Calculated properties

GW (G₀W₀@HSE06) predicts that B2PAs [I-42d] has a calculated E$_{g}$ (direct) of 2.245 eV.
HSE06 hybrid DFT predicts that AlCo$_{2}$Ti$_{2}$ [#71] has a formation energy from the elements of -0.22 eV atom⁻¹.
r2SCAN meta-GGA gives Ag$_{2}$LaSrSi$_{2}$ [#164] an electronic DOS in a window of about ±0.2 eV centered on the Fermi energy of 0.419 states/eV per atom, an intraband plasma frequency ω$_{p}$ (isotropic average) of 3.240 eV, a bare in-plane plasma frequency ω$_{p}$,ab of 3.939 eV, a c-axis Drude plasma frequency of 0.680 eV, an orientation-averaged ρλ product of 27.14 10⁻¹⁶ Ω m² and a resistivity–mean free path product in the basal plane of 18.36 10⁻¹⁶ Ω m².
MACE-MPA-0 (machine-learned potential) predicts that Zn$_{2}$La$_{2}$AsSbO$_{2}$ [#99] (+2.4% biaxial strain parallel to (001)) (remark: without LO-TO splitting) has a highest optical phonon frequency at Γ of 399 1/cm.
DFT-LDA gives SnSi$_{2}$ [#141] a formation energy from the elements of 0.13 eV atom⁻¹.
PBEsol+D3(BJ) gives CaClI [C2/m] (-1.5% uniaxial strain along [001]) a calculated E$_{g}$ (direct) of 4.108 eV.
TASK gives Zn$_{2}$HgCdSe$_{4}$ [#156] a directionally averaged hole effective mass (harmonic mean) of 0.349 mₑ.
DFT (PBEsol) predicts that Mo$_{5}$Ti [#123] (remark: doubtful: the average over energy may be far from the value at the Fermi level itself, and can even change the other way) has an electronic DOS in a window of about ±0.2 eV centered on the Fermi energy of 0.542 states/eV per atom.
HSE06 hybrid DFT predicts that Al$_{5}$InAsSb$_{5}$ [#156] (+3% biaxial (11-20) strain at constant perpendicular cell length) (remark: without LO-TO splitting) has a highest optical phonon frequency at Γ of 337 1/cm.
HSE06 hybrid DFT predicts that ErSr$_{3}$Mg$_{8}$ [#115] has a calculated band gap of 0.00 eV.
PET-OMAD-S (machine-learned potential) gives Zn$_{2}$Hg$_{2}$CdSe$_{5}$ [#160] (+2.4% biaxial strain parallel to (0001)) a strain energy per atom of 8.134 meV per atom and a mean in-plane stress (negative in compression) of 2.056 GPa.
PET-OMAD-S (machine-learned potential) predicts that In$_{5}$AgY [#123] has a minimum optical phonon frequency ω$_{min}$ at the Γ point (imaginary modes negative) of 52.75 1/cm.
As measured, unstrained ZnBaBO3F (P-6) has c = 4.28 Å. r2SCAN meta-GGA predicts that ZnBaBO$_{3}$F [#174] (+2% biaxial strain parallel to (11-20)) has a lattice constant c of 4.380 angstrom, a mass density of 4.781 g/cm3, an average distance from each atom to its closest neighbor of 1.779 angstrom, a shortest B–neighbor distance in the first coordination shell of 1.378 angstrom, a first-shell B bond distance (max.) of 1.379 angstrom and a strain along the (11-20) plane normal of -1.701 %.
r2SCAN meta-GGA predicts that Ba$_{5}$SSe$_{4}$ [#71] (+2.4% [010] uniaxial strain) has a minimum optical phonon frequency ω$_{min}$ at the Γ point (imaginary modes negative) of 48.99 1/cm, a relative permittivity ε$_{r}$ (electronic contribution, averaged over directions) of 4.643 and an isotropically averaged refractive index n(λ → ∞) of 2.155.
AM05 predicts that 2H-SiGe has a minimum optical phonon frequency ω$_{min}$ at the Γ point (imaginary modes negative) of 68.54 1/cm.
DFT (PBEsol) gives Pb7Sn3 [C2/m] a lattice constant a of 17.41 angstrom, a b of 4.945 angstrom, a lattice constant c of 6.892 angstrom, a mass density of 10.34 g/cm3, an average distance from each atom to its closest neighbor of 3.385 angstrom and a lattice angle β of the conventional cell of 102.0 deg.
MACE-MPA-0 (machine-learned potential) predicts that Ga$_{6}$Ir$_{2}$CeLa [#38] has a B$_{0}$ of 79 GPa.
r2SCAN+D3(BJ) predicts that GaInY$_{2}$N$_{4}$ [#38] has a static relative permittivity of 12.6.
As measured, KCN (Pmmn) has a = 4.187 Å (45 K, time-of-flight neutron powder diffraction, on the paper's own axes). As measured, KCN (cubic, Fm-3m) has a density of 1.52 g/cm³. HSE06 hybrid DFT predicts that KCN [#59] has a lattice constant a of 4.236 angstrom, a b of 6.175 angstrom, a lattice constant c of 5.307 angstrom, a mass density of 1.558 g/cm3 and an average distance from each atom to its closest neighbor of 1.736 angstrom.
HSE06 hybrid DFT predicts that Fr6Te2SeS [P3] has a calculated band gap of 2.17 eV.
DFT-LDA predicts that NbHfZrN$_{3}$ [#156] (-0.75% biaxial strain parallel to (0001)) has a calculated band gap of 0.00 eV.
r2SCAN meta-GGA predicts that ZrNi6Al [P4/mmm] (at 16 GPa) has a lattice constant a of 3.578 angstrom, a lattice constant c of 6.909 angstrom, a mass density of 8.829 g/cm3, an average distance from each atom to its closest neighbor of 2.443 angstrom, a shortest Al–neighbor distance in the first coordination shell of 2.413 angstrom and a first-shell Al bond distance (max.) of 2.530 angstrom.
DFT (PBEsol) gives InLaSi$_{2}$ [#164] (-4.5% biaxial strain parallel to (11-20)) a minimum optical phonon frequency ω$_{min}$ at the Γ point (imaginary modes negative) of 63.23 1/cm.
HSE06 hybrid DFT predicts that Ti$_{2}$BN [#63] (sheared by +2.25% between the [100] and [010] axes) has a calculated band gap of 0.00 eV.